Simulation summary

| Compound | Symmetry | Case | Theory | Result | expt. |
|---|---|---|---|---|---|
| O6Ta2V | #136 | - | r²SCAN+U | largest site-resolved magnetic moment 2.15 μB; saturation magnetic polarisation Js 0.00 T; ferromagnetic stabilization energy relative to the lowest competing magnetic order -10 meV per magnetic atom | - |
| Hf3Li2Mg2N6 | #166 | - | HSE | calculated minimum direct band gap 3.30 eV; calculated energy gap including spin-orbit interaction 2.37 eV | - |
| Mg4O16TeW3(22-1) | #5 | - | r²SCAN | specific surface energy 0.81 J/m2 | - |
| ordered Ga1.5Al0.5O3 | #11 | - | HSE | calculated electronic band gap 4.59 eV | Ga1.5Al0.5O3 (alloy, monoclinic beta, C2/m): band gap 5.15 eV (film, XPS energy loss onset) |
| Ru3Ta2 | #139 | - | r²SCAN | bulk modulus B 253 GPa | - |
| KSc8B12 | Pmma | - | GGA-PBEsol | total magnetic moment per atom 0.00 μB/atom | - |
| AlCuSe8Zn6 | #216 | - | r²SCAN+rVV10 | volume per atom 22.2 Å3/atom | - |
| Ga5Sn4Ti15 | #63 | - | r²SCAN | shear modulus 74 GPa; elastic modulus 183 GPa | - |
| Ag3VO4 | P-43n | - | HSE | calculated electronic band gap 2.09 eV | - |
| BiLi7Se2 | #71 | - | r²SCAN | total magnetic moment per atom 0.00 μB/atom | - |
| CaHfMnO4 | #26 | - | r²SCAN+U | bulk modulus B 144 GPa | - |
| La2N5Th2Ti | #71 | - | GGA-PBEsol | total magnetic moment per atom 0.00 μB/atom | - |
| Be3Cd5Mg2S10 | #82 | - | HSE | volume per atom 20.9 Å3/atom | - |
| Na5Ir8B8 | I4/mmm | - | r²SCAN+rVV10 | total magnetic moment per atom 0.00 μB/atom | - |
| Bi2CdIr11Pt2Sn12 | #164 | - | r²SCAN | mass per unit volume 12.96 g/cm^3; energy relative to the most stable decomposition products 40 meV per atom; E_coh per atom 5.05 eV/atom; D(EF) 0.42 per eV per atom | - |
| NaSn6Ge24MoTe32 | Cm | (110) surface | r²SCAN+rVV10 | specific surface energy 0.36 J/m2 | - |